Computed values

Calculations on Hf₂SrBaO₆ [P4/mmm] with PBEsol yield an atomic volume of 14.0 Å^3/atom.
Calculations on SnPbI₄ [R3̄m] (+1.5% biaxial strain in the (0001) plane, other dimensions held) with r2SCAN+rVV10 yield a calculated minimum direct band gap of 2.228 eV.
With LAK, we obtain for Nb₃Ru₂C₂N₃ [Amm2] a calculated VBM–CBM gap of 0.00 eV.
With PBEsol, we obtain for NbHf₂N₃ [P3̄m1] (+4.5% uniaxial strain along [0001]) (remark: doubtful) a strain-induced change in total energy of 22.22 meV atom⁻¹.
Calculations on FeLi₂P₂S₆ [P312] (+1% biaxial strain in the (0001) plane) with MACE-MPA-0 (machine-learned potential) yield a strain-induced change in total energy of 1.197 meV atom⁻¹ and an average in-plane normal stress (+ tensile, − compressive) of 0.993 GPa.
With PW91, we obtain for N-phase NbNaO₃ (+1.6% biaxial strain in the (0001) plane) a calculated VBM–CBM gap of 2.67 eV. In experiments on unstrained NbNaO3 (orthorhombic perovskite, Pbcm), the band gap is 3.45 eV.
With PBE, we obtain for PbHgSTe [P4/mmm] (at 1.5 GPa) an atomic volume of 27.8 Å^3/atom.
With PBE, we obtain for MoSiC2 [P3m1] (P3m1 order with 38% unlike pairs) a DOS near E_F (about ±0.4 eV) of 0.438 states/eV per atom and a total energy minus that of the P3m1 configuration in which 25% of pairs are unlike of 63.00 meV atom⁻¹.
Calculations on KScNb2O6 [P4/mmm] with PBE yield an elastic stiffness constant C33 of 401.1 GPa and an elastic stiffness constant C44 of 14.22 GPa.
With revPBE+D3(BJ), we obtain for InGaO3 [R-3] (+2.4% biaxial strain in the (0001) plane) a calculated minimum direct band gap of 1.783 eV. When unstrained InGaO3 (β-Ga2O3 type, C2/m) is measured, the band gap is 3.3 eV (approximate).
With Tersoff (force field), we obtain for wurtzite SiGe a total-energy difference E − E_Pmma of 1.29 meV atom⁻¹.
Calculations on VTaSe₅ [I4mm] with PBEsol yield an atomic volume of 36.2 Å^3/atom.
With MACE-MPA-0 (machine-learned potential), we obtain for face-centered cubic Cu a bulk modulus K of 131 GPa. When it is measured, the bulk modulus is 140 GPa (fcc).
Calculations on WMo2ReS8 [Imm2] with PBE+D3(BJ) yield a formation enthalpy of -0.84 eV atom⁻¹.
With GFN1-xTB (tight binding), we obtain for α-Ga₂O₃ an atomic volume of 10.4 Å^3/atom. As measured, Ga2O3 (C2/m) has a volume of 10.44 Å³/atom (273 K, diffraction).
With PET-OMat-S (machine-learned potential), we obtain for cubic Ag2O [Pn-3m] an atomic volume of 18.6 Å^3/atom. Measurements on Ag2O (Pn-3m) find a volume of 17.50 Å³/atom (diffraction).
Calculations on Hg₄SeTe₃ [P4̄3m] (-2.4% uniaxial strain along [111]) with PBE0 (remark: doubtful: the step to a band edge, which was taken from another method's bands, may not hold here) yield a calculated minimum direct band gap of 0.814 eV.
With SevenNet-l3i5 (machine-learned potential), we obtain for ScYAl2O6 [I-42m] a formation enthalpy of -3.17 eV atom⁻¹.
With LDA, we obtain for 24R-SiC (+2.4% shear strain between [0001] and [1-100]) an electron effective mass of 0.46 m0. Experimentally, unstrained SiC (α, wurtzite, P63mc) has an electron mass of 0.6 m_e.
With PBEsol, we obtain for GaInN₂ [P3m1] (+2% biaxial strain in the (0001) plane, other dimensions held) a strain-induced change in total energy of 10.95 meV atom⁻¹ and an average in-plane normal stress (+ tensile, − compressive) of 6.478 GPa.
With PBE, we obtain for SnSiO₄ [C2] an electron effective mass of 0.66 m0.
With EAM (force field), we obtain for B2 CoAl [Pm-3m] a Hill-averaged shear modulus G_H of 30.33 GPa, a Young's modulus (Voigt–Reuss–Hill average) of 84.48 GPa, an elastic stiffness constant C11 of 140.6 GPa, an elastic stiffness constant C12 of 126.8 GPa, an elastic stiffness constant C44 of 71.41 GPa and a VRH Poisson's ratio of 0.393. As measured, it has a Young's modulus of 294 GPa (B2).
With r2SCAN, we obtain for Ti3PtSi4 [Pm] a DOS near E_F (about ±0.2 eV) of 0.572 states/eV per atom.
Calculations on Al₄AsSb₃ [Cm] (+1.5% biaxial strain in the (010) plane) with GLLB-SC yield a calculated VBM–CBM gap of 1.53 eV.
With PW91, we obtain for NbAsP [Cm] a DOS near E_F (about ±0.4 eV) of 0.150 states/eV per atom.
Calculations on GaIn₂N₃ [P3m1] with PBE yield a ρ of 6.447 g/cm3, a mean nearest-neighbour distance of 2.071 Å, an a of 3.455 Å, a c lattice constant of 8.508 Å and an avg. NN distance at the N site (4 neighbors) of 2.121 Å.
With SevenNet-l3i5 (machine-learned potential), we obtain for Ge₃N₄ [P31c] a formation enthalpy of -0.09 eV atom⁻¹. Experimentally, Ge3N4 (phase not stated) has a formation enthalpy of -15.7 kcal/mol (298 K).
With LDA, we obtain for WSeTe [P6₃mc] a formation enthalpy of -0.32 eV atom⁻¹.
Calculations on a free-standing 2D crystal of Pb₂SSe with LDA (remark: doubtful) yield an EA of 3.34 eV.
With PBE, we obtain for L10 TiGa [P4/mmm] an atomic volume of 15.8 Å^3/atom.
With PBEsol, we obtain for Mn₂Na₂PAs [P4mm] a calculated minimum direct band gap of 0.411 eV.
Calculations on AlB₃N₂P₂ [Pmm2] with rev-vdW-DF2 yield an electron effective mass of 0.52 m0.